Calculated properties

ordered TiGe$_{0.25}$Si$_{1.75}$ (C2) by r²SCAN => min. Si–1NN distance 2.498 Å, maximum distance from Si to its first-shell neighbors 3.258 Å
GeScBiTe$_{4}$ (F222) by GGA-PBEsol => average volume per atom 31 A^3/atom
CuAuSn (I4/mmm), -1.5% (110) biaxial strain by GGA-PBE => lattice parameter a 4.177 Å, c lattice constant 12.76 Å, ρ 11.32 g/cc, nearest-neighbor distance averaged over all atoms 2.697 Å, min. Cu–1NN distance 2.670 Å, maximum distance from Cu to its first-shell neighbors 3.003 Å
Ti$_{2}$MoCo (P2/m) by GGA-PBEsol => enthalpy of formation -0.1 eV per atom
α-Si$_{3}$N$_{4}$, uniaxially strained by +1.5% along [1-100] by GGA-PBEsol => average volume per atom 11 A^3/atom [measured: unstrained Si3N4 (P31c): volume 10.49 Å³/atom (diffraction)]
Rb$_{2}$PbCdCl$_{6}$ (P4/mmm), pressurized to 1.5 GPa by HSE06@PBE => calculated lowest direct bandgap 2.790 eV
CaIr$_{2}$ (Fd-3m), at the lattice parameters of SrIr$_{2}$ by PET-OMAD-S (machine-learned potential) => softest optical mode frequency at q = 0 (negative if unstable) -56.66 cm^-1
GeSc$_{2}$SeTe$_{3}$ (Imm2) by PET-MAD-S 1.6 (machine-learned potential) (remark: without LO-TO splitting) => top zone-centre optical mode 222 cm^-1
hexagonal WSi2 (P6222) by r²SCAN => softest optical mode frequency at q = 0 (negative if unstable) 161.8 cm^-1
HfNI, 2D slab, biaxially strained in plane by -1% by GGA-PBEsol => nearest-neighbor distance averaged over all atoms 2.436 Å, thickness between the outermost atoms 6.942 Å, min. I–1NN distance 3.034 Å, maximum distance from I to its first-shell neighbors 3.634 Å
HfSSe (P3m1), P3m1 site ordering, fraction of unlike pairs = 50% by MACE-MPA-0+D3(BJ) (machine-learned potential) => ΔE relative to the P3m1 ordered structure (38% unlike pairs) -7.018 meV atom⁻¹
HfTiWN$_{3}$ (P3m1) by GGA-PBE => electronic DOS in a window of about ±0.2 eV centered on the Fermi energy 0.484 states/eV per atom
Sr$_{3}$HfTi$_{2}$O$_{9}$ (P-3m1), +1.5% (0001) biaxial strain by MACE-MPA-0 (machine-learned potential) => E$_{strain}$ 5.816 meV atom⁻¹, average in-plane stress (tensile positive) 4.745 GPa
α-Ga, +1.2% (100) biaxial strain by GGA-PBEsol => calculated band gap 0.0 eV [measured: unstrained Ga (Cmce): band gap 0 eV (a metal, no gap)]
ScYAlN$_{3}$ (I4mm) by GGA-PBEsol (remark: doubtful: the gap is so narrow that the bands may be inverted) => directional harmonic mean hole mass ⟨1/m$_{h}$*⟩⁻¹ 0.385 m₀
ordered AlP$_{0.25}$As$_{0.75}$ (Pmm2) by r²SCAN (remark: without LO-TO splitting) => top zone-centre optical mode 420 cm^-1